Simulation summary

orthorhombic SnHfO4 (Cmmm, #65), uniaxial strain ε = +2.4% along [001] | GW (G₀W₀@PBE) | theoretical smallest valence-to-conduction band gap at the same k-point: 3.846 eV
Ag5FCl4 (I4/mmm), +2% biaxial strain in the (100) plane | GGA-PBEsol (remark: doubtful: the gap is so narrow that the bands may be crossed or inverted) | theoretical smallest valence-to-conduction band gap at the same k-point: 1.032 eV
cubic Mg4TeO7 (F-43m, #216), -3.6% (001) biaxial strain, out-of-plane dimension fixed | HSE06@PBE | theoretical smallest valence-to-conduction band gap at the same k-point: 2.882 eV
monoclinic NaHZr2O5 (Cm, #8) | HSEsol | theoretical smallest valence-to-conduction band gap at the same k-point: 4.667 eV
rhombohedral sodium bismuth sulfide (R-3m, #166) | HSE06@PBE | theoretical smallest valence-to-conduction band gap at the same k-point: 2.236 eV [experiment: NaBiS2 (alloy, Fm-3m): band gap 1.4 eV (nanostructure, optical absorption)]
Zn6S4SeTe (P3m1) | HSE06@PBE | theoretical smallest valence-to-conduction band gap at the same k-point: 1.070 eV
GeSi2N4 (Pm), at 6 GPa | GFN1-xTB (tight binding) | theoretical smallest valence-to-conduction band gap at the same k-point: 4.218 eV
monoclinic zirconium orthosilicate (P2, #3) | HSEsol | theoretical smallest valence-to-conduction band gap at the same k-point: 6.469 eV
trigonal ZnMg2O3 (P-3m1, #164), uniaxial strain ε = +0.8% along [0001] | HSE06@PBE | theoretical smallest valence-to-conduction band gap at the same k-point: 5.043 eV
WMoS4, sheet, +1% uniaxial strain in its plane, at right angles to a shortest lattice vector | vdW-DF | theoretical smallest valence-to-conduction band gap at the same k-point: 1.572 eV
GeSi3O8 (C2/m), +2% biaxial strain in the (100) plane | GGA-PBE | theoretical smallest valence-to-conduction band gap at the same k-point: 3.528 eV
BaCeNCl3 (Ima2), +3.6% biaxial strain in the (001) plane, other dimensions held | GGA-PBE | theoretical smallest valence-to-conduction band gap at the same k-point: 1.470 eV
trigonal GaInSSe (P3m1, #156), +3% (0001) biaxial strain, out-of-plane dimension fixed | HSE06@PBE | theoretical smallest valence-to-conduction band gap at the same k-point: 0.890 eV
orthorhombic ordered AlAs0.5Sb0.5 (Pmn2_1, #31), uniaxially strained by -4.5% along [010], zero transverse strain | GLLB-SC | theoretical smallest valence-to-conduction band gap at the same k-point: 1.503 eV
Pd3Nb2Se8 (Pbam) | GGA-PBE | theoretical smallest valence-to-conduction band gap at the same k-point: 0.666 eV
trigonal AlGa2P3 (P3m1, #156) | PBE+D3(BJ)+SOC | theoretical smallest valence-to-conduction band gap at the same k-point: 1.992 eV